Calculated properties

Task: estimate the GGA-PBEsol result for La2Fe4AsPN2 [Amm2] (spins ferromagnetic).
Answer: net moment 0.01 μB per atom

Q: What does r²SCAN give for CaIn₂SiO₆ [No. 9] (at p = 2 GPa)?
A: The volume is 12.8 Å³ per atom.

Q: What does CHGNet 0.3.0 (machine-learned potential) give for KLiVF₆ [No. 149] (remark: without LO-TO splitting)?
A: The top optical phonon is 573 cm⁻¹.

Q: What does r²SCAN give for trirutile magnesium tantalate (uniaxial strain ε = -3% along [110])?
A: The volume is 11.2 Å³ per atom.
When unstrained MgTa2O6 (P42/mnm) is measured, the volume is 11.38 Å³/atom (diffraction).

Q: What does r²SCAN give for Ta10Nb3 [P-1]?
A: The density of states within about 0.4 eV of the Fermi level is 1.280 states/eV per atom.

Task: estimate the GGA-PBEsol result for TaNb₂Mo₈ [No. 12] (-1% equibiaxial strain in (001)).
Answer: volume 15.7 Å³ per atom

Q: What does r²SCAN give for TiCoGe [No. 62]?
A: The volume is 13.6 Å³ per atom.

Q: What does r2SCAN+D3(BJ) give for VNO2Cl6 [Cmmm]?
A: The energy of formation is -0.70 eV per atom.

Q: What does HSE12s give for Ba₂CdSb₂ [No. 36]?
A: The theoretical band gap is 1.02 eV.

Q: What does r²SCAN give for tantalum(V) oxide [No. 55] (uniaxial strain ε = -2% along [100])?
A: The volume is 17.2 Å³ per atom.
Experiment gives unstrained Ta2O5 (Pmmm) a volume of 12.73 Å³/atom (diffraction).

Q: What does r²SCAN give for TaNiPt [No. 12] (at p = 1.5 GPa)?
A: The longest distance from Ta to its first shell of neighbours is 2.819 Å and the change in volume is -0.612 %.

Task: estimate the r²SCAN result for HfRhP [No. 62].
Answer: theoretical band gap 0.00 eV

Task: estimate the r²SCAN result for Hf₃Mo₂C₂N₃ [No. 160] (at p = 2.5 GPa).
Answer: lattice constant a 3.221 Å, lattice constant c 37.92 Å, density 11.60 g/cm³, mean distance to the nearest neighbour 2.191 Å, shortest distance from N to its first shell of neighbours 2.183 Å and longest distance from N to its first shell of neighbours 2.469 Å

Q: What does vdW-DF2 give for C2H8BrNOGe [P-1] (at 4.5 GPa)?
A: The volume is 9.7 Å³ per atom.

Q: What does r²SCAN give for CuNiCo₂O₄ [No. 10]?
A: The mean distance from the Ni site to its 2 nearest neighbours is 1.819 Å.

Task: estimate the GGA-PBEsol result for BaLuFe₄O₇ [No. 82].
Answer: density of states within about 0.4 eV of the Fermi level 0.536 states/eV per atom, spin polarisation near the Fermi level -87.77 % and largest spin moment on one atom 3.607 μB